First-principles data

[HSE06] defect chalcopyrite ZnGa₂Te₄: calculated Eg = 1.89 eV [experiment: band gap = 1.35 eV (defect chalcopyrite, 298 K, structure assignment uncertain)]
[DD-RSH-CAM with spin-orbit coupling] Be2 Ge1 P4 Si1 (#82): calculated Eg = 1.65 eV
[r2SCAN] Nb1 Ta1 (#221): calculated Eg = 0.00 eV
[r²SCANh] Ag4 K2 S3 (#12): calculated Eg = 0.94 eV
[HSE06] Al1 Cu1 Ge1 Se4 (#82): calculated Eg = 2.02 eV [experiment: Al1 Cu1 Ge1 Se4 (tetragonal): band gap = 2.34 eV]
[HSE06] Cd1 Cl2 N1 O3 Rb1 (#194): calculated Eg = 5.05 eV
[G0W0 with spin-orbit coupling] Al2TeSe2 (I41md): calculated Eg = 4.01 eV
[HSE06] Al2 Mg1 Te4 (#82): calculated Eg = 3.01 eV
[r²SCANh] Ge1 In2 Se4 (#23): calculated Eg = 1.96 eV
[HSE06] CaIn2GeN4 (I-42m): calculated Eg = 1.80 eV
[r2SCAN] Ge1 N4 Sn1 Zn2 (#31): calculated Eg = 1.03 eV
[rev-vdW-DF2] ZrMo2O8 (C2/m): calculated Eg = 3.12 eV
[HSE06] As1 Li2 Na1 O4 (#31): calculated Eg = 6.19 eV
[HSE06] Cs1 Na1 Te1 (#129): calculated Eg = 2.90 eV
[DD-r²SCANH with spin-orbit coupling] M-YTaO₄ (#15): calculated Eg = 6.67 eV [experiment: band gap = 5.0 eV (transmittance)]
[HSE06] rock-salt MgSe: calculated Eg = 2.66 eV [experiment: MgSe (zinc blende, F-43m): band gap = 4.05 eV (300 K)]